crystal; symmetry; case; experiment; theory; remark; result
Zn2GaAl3O8; R-3m; neutral Zn-on-Al antisite, 28-atom cell; -; revPBE+D3(BJ); -; "computed widest gap near the Fermi level 3.103 eV; computed gap between filled and empty levels 0.000 eV"
cubic SrCaTi2O6; Fm-3m; -; -; PET-OMat-S+D3(BJ) (machine-learned potential); -; "shear modulus (Hill average) 109.7 GPa; Young's modulus (Hill average) 273.0 GPa"
rhombohedral ordered Ba0.5Ca0.5F2 (11-20) surface; R-3m; film 6.2 angstroms in thickness; -; PBEsol; -; computed smallest direct gap 5.374 eV
trigonal ordered MoS1.25Se0.75; P3m1; Fe_Mo center (site 3 of 4), Fe doping level: 25%; -; rSCAN; doubtful: the moment doesn't fit the electron count, so bands are partly filled on this k-mesh; "net spin moment of the cell 2.181 μB; largest spin moment on one atom 2.312 μB"
rhombohedral InBP2 (11-20) surface; R3m; film 9.1 angstroms in thickness; -; r²SCAN+SOC; -; electron affinity 4.4 eV
Pt2GeSi; -; (100) film, about 7 Å thick ({110} on the underlying tetragonal axes); -; PBEsol; doubtful; work function 5.0 eV
orthorhombic perovskite BaZrS3; -; -; a = 7.064, b = 9.984, c = 7.022 Å (powder X-ray diffraction, on the paper's own axes); PBEsol; -; "lattice constant a 7.082 Å; lattice constant b 9.935 Å; lattice constant c 6.949 Å; density 4.412 g/cm³; mean distance to the nearest neighbour 2.648 Å; shortest distance between two atoms 2.523 Å"
2H delafossite CuGaO2; -; Vac_Cu (q = 0) center, 32-atom simulation cell; undoped CuGaO2 (phase not stated): optical gap 3.6 eV (direct absorption edge, at F and L points); PBEsol; -; "computed widest gap near the Fermi level 1.339 eV; computed gap between filled and empty levels 0.000 eV"